Calculated properties

- Ag12Sn3Sb [Pmm2], -4.5% uniaxial strain along [100]: revTPSS theoretical band gap 0.00 eV
- Cd2SSe [P3m1], P3m1 order with 50% unlike pairs: DFT (r2SCAN) theoretical band gap 1.27 eV
- CdMg4S3Se2 [R3m]: HSE03 theoretical band gap 2.98 eV
- CuAu-ordered GaAlN2: B3LYP theoretical band gap 4.38 eV
- orthorhombic TaRuAlCo [No. 47], at the lattice parameters of TaRuIrCo: DFT (PBEsol) theoretical band gap 0.00 eV
- stishovite (silicon dioxide): hybrid DFT (HSE06) theoretical band gap 7.30 eV; vs observed: optical gap 8.75 eV (single crystal, 290 K, optical absorption threshold)
- cubic Cs2SeBr6 (cesium hexabromoselenate(IV)) [No. 225]: DFT (LDA) theoretical band gap 1.70 eV
- LaAgOS [P3m1], +2.4% uniaxial strain along [1-100]: DFT (PBE) theoretical band gap 0.27 eV
- rhombohedral W2CSi [No. 166], under 4.5 GPa: SCAN theoretical band gap 0.00 eV
- LiNbO2 [P63/mmc], +0.5% biaxial strain in the (0001) plane: WC theoretical band gap 1.61 eV
- YAgS2O8 [Amm2]: DFT (LDA) theoretical band gap 2.70 eV
- NbMoN2 [Pmm2]: DFT (LDA) theoretical band gap 0.00 eV
- AlIn2Ga3As6 [P31m]: hybrid DFT (HSE06) theoretical band gap 0.92 eV
- trigonal PbSiP2 [No. 156]: r²SCAN+rVV10 theoretical band gap 0.35 eV
- monoclinic Ni4SiGe3 [No. 6], uniaxial ε_[010] = +2%, ε⊥ = 0: DFT (r2SCAN) theoretical band gap 0.00 eV
- wurtzite beryllium telluride [No. 186], under biaxial strain of -2.25% in the (0001) plane, other dimensions fixed: GW (G0W0@PBEsol) (remark: doubtful: the step to a band edge, which was taken from another method's bands, may not hold here) theoretical band gap 2.63 eV; vs observed: unstrained BeTe (F-43m): band gap 2.8 eV
- Cs2ClBr [R-3m]: GW (G0W0@PBE) theoretical band gap 6.97 eV
- tetragonal ZnSn3O4 [No. 107], uniaxial strain ε = +2% along [001]: HSEsol theoretical band gap 1.92 eV
- tetragonal MgCdPb2O4 [No. 99]: hybrid DFT (HSE06) theoretical band gap 2.12 eV
- orthorhombic GeSi4C [No. 44]: DFT (r2SCAN) theoretical band gap 0.00 eV
- orthorhombic PtSn4 [No. 68], biaxially strained by -3.6% in the (001) plane: DFT (PBE) theoretical band gap 0.00 eV; vs observed: unstrained PtSn4 (orthorhombic PtSn4 type, Ccce): band gap 0 eV (metallic, no gap)
- Bi2In2Se3TeS2, 2D sheet: HSE06@PBE theoretical band gap 1.91 eV
- rhombohedral NaCuClI [No. 160], under 2 GPa: DFT (r2SCAN) theoretical band gap 2.08 eV
- tetragonal BaZnAsF [No. 129]: GLLB-SC theoretical band gap 0.51 eV